{"compound": "RuZrSrBaO6", "space_group": "Pmmm, #47", "method": "GGA-PBE", "mean atomic volume [Å³ per atom]": 14}
{"compound": "Sr2HfSnO6", "space_group": "P4/mmm", "method": "GGA-PBEsol", "mean atomic volume [Å³ per atom]": 14}
{"compound": "Al2SrSi2", "space_group": "P-3m1, #164", "method": "SCAN", "mean atomic volume [Å³ per atom]": 23}
{"compound": "SnGeSi6", "space_group": "R3m, #160", "method": "r²SCAN", "mean atomic volume [Å³ per atom]": 22}
{"compound": "CdGaInO4", "space_group": "R3m, #160", "method": "PET-OMat-S (machine-learned potential)", "mean atomic volume [Å³ per atom]": 13}
{"compound": "Fe (elemental iron)", "space_group": "Fm-3m, #225", "experiment": "volume = 11.58 Å³/atom (diffraction)", "method": "LDA", "remark": "doubtful", "mean atomic volume [Å³ per atom]": 10}
{"compound": "orthorhombic lithium magnesium nitride", "method": "GGA-PBEsol", "mean atomic volume [Å³ per atom]": 10}
{"compound": "Zn2GeSiN4", "space_group": "P21, #4", "system": "-2% axial strain in the [100] direction", "method": "MACE-MPA-0 (machine-learned potential)", "mean atomic volume [Å³ per atom]": 11}
{"compound": "InBi", "space_group": "P4/mmm, #123", "experiment": "InBi (P4/nmm): volume = 29.88 Å³/atom (diffraction)", "method": "GGA-PBE", "mean atomic volume [Å³ per atom]": 30}
{"compound": "Zn5MgTe6", "space_group": "R3, #146", "method": "GGA-PBEsol", "mean atomic volume [Å³ per atom]": 29}
{"compound": "ZnO (zinc monoxide)", "space_group": "P63/mmc, #194", "experiment": "ZnO (P63mc): volume = 11.80 Å³/atom (diffraction)", "method": "vdW-DF", "mean atomic volume [Å³ per atom]": 16}
{"compound": "NbPb2ScO6", "space_group": "Amm2, #38", "system": "(100)-plane biaxial strain: +2%", "method": "PET-OMAD-S (machine-learned potential)", "mean atomic volume [Å³ per atom]": 14}
{"compound": "AgSc2GeN4", "space_group": "P-6m2, #187", "method": "GGA-PBEsol", "mean atomic volume [Å³ per atom]": 13}
{"compound": "AuH", "space_group": "P63mc", "method": "GGA-PBE", "mean atomic volume [Å³ per atom]": 13}
{"compound": "Sn2ZnMgO6", "space_group": "Cm, #8", "method": "GGA-PBEsol", "mean atomic volume [Å³ per atom]": 12}
{"compound": "SnAsGe2", "space_group": "Pmm2, #25", "system": "at a pressure of 2 GPa", "method": "GGA-PBEsol", "mean atomic volume [Å³ per atom]": 20}
{"compound": "VAlSe4", "space_group": "I-4, #82", "method": "GGA-PBEsol", "mean atomic volume [Å³ per atom]": 25}
{"compound": "PbZn2PSb", "space_group": "P4mm", "method": "LDA", "mean atomic volume [Å³ per atom]": 23}
{"compound": "Hf2SrBaO6", "space_group": "P4/mmm, #123", "system": "(110)-plane biaxial strain: -0.8%", "method": "RPBE", "mean atomic volume [Å³ per atom]": 15}
{"compound": "Al2In2N3P", "space_group": "Pmm2, #25", "system": "+3% axial strain in the [100] direction", "method": "PET-OMAD-S (machine-learned potential)", "mean atomic volume [Å³ per atom]": 15}
{"compound": "SnZnS2", "space_group": "R3m", "system": "-1.2% biaxial strain in the (0001) plane", "method": "LDA", "mean atomic volume [Å³ per atom]": 23}
{"compound": "Pt4SiGe", "space_group": "P-6m2, #187", "method": "MACE-MPA-0 (machine-learned potential)", "mean atomic volume [Å³ per atom]": 15}
{"compound": "NbTaN2", "space_group": "P-6, #174", "system": "(0001)-plane biaxial strain: -1.5%", "method": "GGA-PBEsol", "mean atomic volume [Å³ per atom]": 11}
{"compound": "AlCuAg", "space_group": "P3m1, #156", "system": "at a pressure of 6 GPa", "method": "PET-OMat-S (machine-learned potential)", "mean atomic volume [Å³ per atom]": 14}